HSE06 predicts that orthorhombic BAlAs$_{2}$ in Pmm2 ((001)-plane biaxial strain: +3%, cell clamped out of plane) (remark: without LO-TO splitting) has a highest-frequency Γ mode without LO–TO splitting of 611 1/cm.
WC gives triclinic ZnInGaS$_{3}$Te in P1 a conduction-band effective mass of 0.18 m0.
HSE06 gives cubic Zr$_{3}$N$_{4}$ a calculated lowest direct bandgap of 1.556 eV. In experiments on it, the band gap is 1.6 eV (cubic (c-Zr3N4)).
PET-MAD-S 1.6 (machine-learned potential) gives ZnAl$_{2}$O$_{4}$ spinel ((001)-plane biaxial strain: -0.5%) an average volume per atom of 9.4 Å3/atom. When unstrained ZnAl2O4 (Fd-3m) is measured, the volume is 9.46 Å³/atom (diffraction).